Within DFT (r2SCAN), Co1 Ge2 Ir1 (Pmn2₁, #31) is found to have a volume of 14.4 Å³/atom.

Within DFT (r2SCAN), VTc2Ge (Fm-3m) is found to have a density of 9.69 g/cm³, an energy above competing phases of -57 meV/atom, a cohesive energy of 5.64 eV/atom and a states at Fermi level of 0.47 per eV per atom.

Cd3 Ga1 Sb3 (C222₁, #20) was studied in r2SCAN+rVV10, where its formation energy equals 0.06 eV/atom.

Co2 K5 S6 (C2/m, #12) was studied in DFT (r2SCAN), where its largest atomic moment equals 2.63 μB, its magnetisation equals 0.00 T and its lead of parallel spins over the best other order equals -25 meV per magnetic atom.

Within r2SCAN+U, tetragonal FeCr₂O₄ is found to have a formation energy of -2.17 eV/atom. As measured, FeCr2O4 (chromite, Fd-3m) has a formation enthalpy of -1444.7 kJ/mol (298 K).

RbAuTe (Pmma) was studied in DD-r2SCANH with spin-orbit coupling, where its excess of the least direct gap over the band gap by DD-r2SCANH equals 0.00 eV.

Within r2SCAN+rVV10, Al3AsO6 (R3) is found to have a formation energy of -2.78 eV/atom.

I (C2/m) (no spin) was studied in r2SCAN+D3, where its volume equals 42.2 Å³/atom. Experimentally, I (Cmce) has a volume of 42.63 Å³/atom (diffraction).

Ni1 O2 (Pnnm, #58) (spin-unpolarized) was studied in r2SCAN+U, where its formation energy equals -0.58 eV/atom.

Within DFT-PBEsol, CrBe4Al (P3m1) is found to have a volume of 9.4 Å³/atom.

Within PBEsol, harmonic, LiMgNi2H6 (Fm-3m) is found to have a lowest optical phonon at Γ (negative if imaginary) by PBEsol of 182 cm⁻¹, a highest phonon at Γ without the LO shift by PBEsol of 1838 cm⁻¹, a lowest phonon among the waves that double the cell (negative if imaginary) by PBEsol of 124 cm⁻¹, a most imaginary phonon (negative, or 0 if there is none) by PBEsol of 0 cm⁻¹, a top of the phonon spectrum by PBEsol of 1838 cm⁻¹ and a mean phonon frequency by PBEsol of 657 cm⁻¹.

BaHgPb (P63/mmc) was studied in r2SCAN+rVV10, where its volume equals 34.5 Å³/atom.

Within r2SCAN+U, KCo2F6 (F-43m) is found to have a largest atomic moment of 3.12 μB, a magnetisation of 0.09 T and a lead of parallel spins over the best other order of -115 meV per magnetic atom.

NaCeSi2N4 (I-4) was studied in DFT-PBE, where its magnetic moment equals 0.12 μB/atom.

Cl12 Mn7 (P3̄m1, #164) was studied in r2SCAN+U+rVV10 (remark: the magnetic order is undecided), where its magnetic moment equals 0.79 μB/atom.

La1 Pt1 (P6₃/mmc, #194) was studied in DFT (r2SCAN), where its magnetic moment equals 0.00 μB/atom.

Within DFT-PBE, Cs1 I3 Nb1 (P6₃/mmc, #194) is found to have a largest atomic moment of 1.65 μB, a magnetisation of 0.00 T and a lead of parallel spins over the best other order of -114 meV per magnetic atom.

Cu1 Mn7 O12 (P1, #1) was studied in DFT (r2SCAN), where its volume equals 9.9 Å³/atom.

Within r2SCAN+U, Co3Mn7O16 (Pm) is found to have a magnetic moment of 0.54 μB/atom.

Within DFT (r2SCAN), BaUO4 (I41/a) is found to have a magnetic moment of 0.00 μB/atom.

Within hybrid DFT (HSE06), TlHgOF (P21/m) is found to have a calculated least direct gap of 1.60 eV.

Cu3 K3 P2 (R3̄m, #166) was studied in hybrid DFT (HSE06), where its formation energy equals -0.41 eV/atom.

Mg1 N3 Sc3 (Pm3̄m, #221) was studied in DFT-PBE, where its density equals 3.70 g/cm³, its energy above competing phases equals 415 meV/atom, its cohesive energy equals 5.46 eV/atom and its states at Fermi level equals 0.09 per eV per atom.

Within DFT (r2SCAN), Co1 H3 Y1 (Cmcm, #63) is found to have a calculated band gap of 0.21 eV.

Si4P3H7 (R3) was studied in DFT (r2SCAN), where its calculated band gap equals 3.32 eV.

Within DFT-PBE, Al1 Re1 Si1 (I4mm, #107) is found to have a density of 9.72 g/cm³, an energy above competing phases of -97 meV/atom and a cohesive energy of 5.74 eV/atom.

Within r2SCAN+D4, C5 N10 Sc2 Zn2 (P1̄, #2) is found to have a formation energy of -0.55 eV/atom.

LiLuBr2Cl2 (P2/c) was studied in r2SCAN+rVV10, where its density equals 4.43 g/cm³, its energy above competing phases equals 26 meV/atom and its cohesive energy equals 4.15 eV/atom.

Co1 H5 Na2 (P4/mmm, #123) was studied in DFT (r2SCAN), where its energy above competing phases equals 25 meV/atom.

Within r2SCAN+rVV10, Fe1 H1 Ni1 O4 (Pc, #7) is found to have a density of 5.19 g/cm³, an energy above competing phases of 42 meV/atom and a cohesive energy of 4.59 eV/atom.

Within DD-r2SCANH with spin-orbit coupling, La2 Se3 (P3̄m1, #164) is found to have an excess of the least direct gap over the band gap by DD-r2SCANH of 0.04 eV.

Within DFT (r2SCAN), EuLu2ZnAl2 (I4/mmm) is found to have a density of 7.50 g/cm³, an energy above competing phases of 36 meV/atom, a cohesive energy of 3.61 eV/atom and a states at Fermi level of 0.59 per eV per atom.